DFT results

ilmenite-type ZnTiO3 by r2SCANh -> volume 10 Å³ per atom
orthorhombic MgAl4SiP6 (#21) by r2SCAN -> volume 21 Å³ per atom
cubic Rb4ZnGa12Sb4P6 (#217) by r2SCAN -> volume 24 Å³ per atom
V3Co2PN (Fd-3m) by r2SCAN -> volume 11 Å³ per atom
hexagonal GaAl6Sb7 (#173) by r2SCAN -> volume 29 Å³ per atom
TiPd5Hg2 (I4/mmm) by r2SCAN -> volume 16 Å³ per atom
orthorhombic Cs5SnSbP2 (#62) by r2SCAN+rVV10 -> volume 41 Å³ per atom
CdSiO3 (I41/a) by r2SCAN -> volume 11 Å³ per atom [observed: CdSiO3 (P21/c): volume 12.62 Å³/atom (293 K, diffraction)]